When In5N4 (space group R-3m) is calculated with r2SCAN+rVV10, the ΔEf is -0.04 eV/atom.
When FeZn₂ (space group P4/mmm) is calculated with r2SCAN meta-GGA, the ΔEf is 0.14 eV/atom.
When MgNiIn₄Al₄F₃₀ (space group P1̄) is calculated with r2SCAN+rVV10, the D_calc is 4.34 g/cm^3, the formation energy with respect to competing phases is 30 meV atom⁻¹ and the crystal binding energy relative to isolated atoms is 4.65 eV/atom.
When the (010) surface of AgNb2Se4 (space group Pnnm) is calculated with r2SCAN meta-GGA, the surface energy γ is 0.35 J/m².
We ran DFT (PBEsol) on Li₇Zn₂P (space group R3m) and found that its net magnetic moment μ is 0.00 μ_B/atom.
When Mg₂₆GeSe₂₇ (space group F4̄3m) is calculated with HSEsol, the calculated energy gap including spin-orbit interaction is 1.91 eV, the D_calc is 3.35 g/cm^3 and the formation energy with respect to competing phases is 50 meV atom⁻¹.
We ran r2SCAN meta-GGA on L21 Fe₂ZrSi and found that its D_calc is 7.51 g/cm^3, its formation energy with respect to competing phases is 257 meV atom⁻¹ and its crystal binding energy relative to isolated atoms is 5.19 eV/atom.
We ran r2SCAN meta-GGA on the (11-1) surface of Ti8GeSi7 (space group P-1) and found that its work function φ is 3.95 eV.
When Zn₆Al₁₀B (space group R3̄m) is calculated with r2SCAN meta-GGA, the mean atomic volume is 14.9 Å³/atom.
In the lab, MgSO4 (orthorhombic, Cmcm) shows a density of 2.96 g/cm³. When magnesium sulphate (space group I4̄) is calculated with HSEsol, the calculated direct band gap is 7.48 eV, the D_calc is 1.91 g/cm^3 and the formation energy with respect to competing phases is 42 meV atom⁻¹.
When zinc chromate (space group I4̄) is calculated with r2SCAN meta-GGA, the bulk elastic modulus is 6 GPa.
When a (0 1 2) slab of Ti₂RuIr₂GeSi (space group I2₁2₁2₁) is calculated with r2SCAN meta-GGA, the work function φ is 4.37 eV.
We ran r2SCAN meta-GGA on ZnTaO3 (space group P-1) and found that its net magnetic moment μ is 0.00 μ_B/atom.
When RhSiSe₃ (space group R3̄) is calculated with r2SCAN+rVV10, the shear modulus μ is 23 GPa and the tensile modulus is 59 GPa.
When TlBa₂F₇ (space group R3̄) is calculated with HSE06 hybrid DFT, the calculated Eg is 4.77 eV.
We ran r2SCAN meta-GGA on a (101̄1) slab of YZr₃N₄ (space group P6₃/mmc) and found that its surface energy γ is 2.05 J/m².
When a (011̄5) slab of Lu₂Mg₂NiCuBi₄ (space group R3m) (no spin) is calculated with r2SCAN+rVV10, the surface energy γ is 0.95 J/m².
We ran r2SCAN+rVV10 on GaSb₃O₆(PO₄)₂ (space group R3̄m) and found that its calculated direct band gap is 3.14 eV.
We ran r2SCAN meta-GGA on LiCuSi2B12 (space group C2/m) and found that its mean atomic volume is 8.8 Å³/atom.
Measurements on PtAs2 (Pa-3) find a bulk modulus of 224 GPa (cubic pyrite, powder, synchrotron X-ray diffraction in diamond anvil cell). When pyrite-type platinum diarsenide is calculated with r2SCAN+rVV10, the bulk elastic modulus is 159 GPa.
When MgTiMo(PO₄)₃ (space group R3c) is calculated with r2SCAN+U+rVV10, the ΔEf is -2.65 eV/atom.
We ran r2SCAN meta-GGA on a H interstitial defect (Hᵢ) in Ni₆IrCu (space group Fm3̄m) and found that its E_bind (single H interstitial) is -0.08 eV, its volume change on inserting one H atom is 1.2 Å³, its change in total magnetic moment of the cell on adding one H atom is -1.3 Bohr magnetons and its decrease in total magnetic moment on adding one H atom is 1.30 Bohr magnetons.
We ran r2SCAN+rVV10 on a (0 0 1) slab of CuIrTe₄ (space group P2₁/c) and found that its work function φ is 4.71 eV.
We ran r2SCAN meta-GGA on RhIrP (space group F4̄3m) (slab: large) (remark: −0.61 eV and −0.26 eV on other faces) and found that its r²SCAN adsorption energy of H is -0.65 eV.
When YbSiN₂ (space group I4̄2d) is calculated with HSE06 hybrid DFT, the calculated Eg is 3.10 eV.
We ran r2SCAN meta-GGA on a (0001) slab of Ta₂CH (space group P3m1) and found that its surface energy γ is 1.99 J/m².
When Sc₃TiAs₄ (space group Cmmm) is calculated with r2SCAN meta-GGA, the bulk elastic modulus is 100 GPa.
When Mg3Be4Te7 (space group P3m1) is calculated with r2SCAN+rVV10, the net magnetic moment μ is 0.00 μ_B/atom.
We ran r2SCAN+rVV10 on a (1 0 0) slab of Te₇O₆F₃₀ (space group P1̄) and found that its surface energy γ is 0.12 J/m².
We ran the study of a defect in DD-RSH-CAM (with r2SCAN+rVV10's lattice and size correction) on a vacant I site (VI) in Ag₄AlTe₂I₃ (space group I4̄m2) and found that its DD-RSH-CAM donor ionization energy is 1.14 eV, its defect acceptor level above the VBM (DD-RSH-CAM) is 1.15 eV and its distance of the deepest anion-vacancy transition level from the closest band edge in DD-RSH-CAM is 1.14 eV.
When Hf₂Ag₂N (space group P3̄m1) is calculated with r2SCAN meta-GGA, the mean atomic volume is 16.6 Å³/atom.
We ran the study of adsorption in HSE06 (starting from r2SCAN's structures) on a (0 0 1) slab of Sr₃Ga₂O₆ (space group I4/mmm) (remark: at this coverage) and found that its HSE06 ΔE_ads(H) is 0.97 eV.